Simulation summary

ordered Sc0.5Al0.5N in P-4m2, tetragonal
functional: PBEsol
c33: 226.8 GPa
c44: 70.25 GPa
ν_VRH: 0.346
longitudinal sound velocity vl (polycrystalline): 8.549 km s⁻¹
vt (polycrystal): 4.147 km s⁻¹
Debye temperature from elastic wave velocities: 601.4 K

F3Li2Na in Immm, orthorhombic
functional: PBE+D3(BJ)
directional harmonic mean hole mass ⟨1/mh*⟩⁻¹: 2.322 m_e

F4K2Pd in P4/mmm, tetragonal
functional: PBEsol
remark: without LO-TO splitting
highest-frequency Γ mode without LO–TO splitting: 533 cm-1

PdTe2 in P-3m1, trigonal, +0.8% biaxial strain in the (0001) plane
functional: SevenNet-0 (machine-learned potential)
remark: without LO-TO splitting
highest-frequency Γ mode without LO–TO splitting: 119 cm-1

rock-salt CsF
functional: HSE06
computed electronic band gap: 7.39 eV
lab value: band gap 10.0 eV

AlBN2 in P-4m2, -1% biaxial strain in the (110) plane
functional: optB88-vdW
conduction-band effective mass: 0.43 m_e

zinc-blende GaAs in F-43m, +1.5% biaxial strain in the (001) plane
functional: RPBE
computed direct gap Eg,dir: 0.418 eV
lab value: unstrained GaAs (sphalerite, F-43m): band gap 1.42 eV (298 K)

N3Ta2V in P-6m2, hexagonal
functional: PET-MAD-S 1.6 (machine-learned potential)
wavenumber of the lowest-lying optical phonon at the Brillouin zone centre (negative if imaginary): 123.5 cm-1

BeHgS2 in R3m, rhombohedral, +2.4% uniaxial strain along [0001]
functional: PBE
conduction-band effective mass: 0.14 m_e

AlB2-type B2Y
functional: LDA
volume per atom: 11.5 A^3/atom
lab value: volume 12.12 Å³/atom (diffraction)

AlC2Nb in P-6m2, hexagonal
functional: PBEsol
basal-plane ρλ: 46.19 10⁻¹⁶ Ω m²
c-axis resistivity–mean free path product: 52.94 10⁻¹⁶ Ω m²
ν_VRH: 0.253
longitudinal sound velocity vl (polycrystalline): 8.540 km s⁻¹
vt (polycrystal): 4.913 km s⁻¹
Debye temperature from elastic wave velocities: 739.5 K

3C-CSi in F-43m, cubic, -0.8% uniaxial strain along [110]
functional: PBE+D3(BJ)
computed electronic band gap: 1.27 eV
lab value: unstrained CSi (3C, F-43m): band gap 2.39 eV

GeMgSr in P-6m2, hexagonal
functional: PET-OMat-S (machine-learned potential)
bulk modulus K: 32 GPa

ordered Mg0.5Zn0.5O in P-4m2, tetragonal
functional: LDA
computed electronic band gap: 1.96 eV
lab value: Mg0.5Zn0.5O (alloy, P63mc): band gap 4.5 eV (film)

ordered Cd0.25Hg0.75S in P-43m, cubic
functional: PBEsol
E_f: -0.28 eV per atom

NSiTi in I41md, tetragonal
functional: PBEsol
wavenumber of the lowest-lying optical phonon at the Brillouin zone centre (negative if imaginary): -135.9 cm-1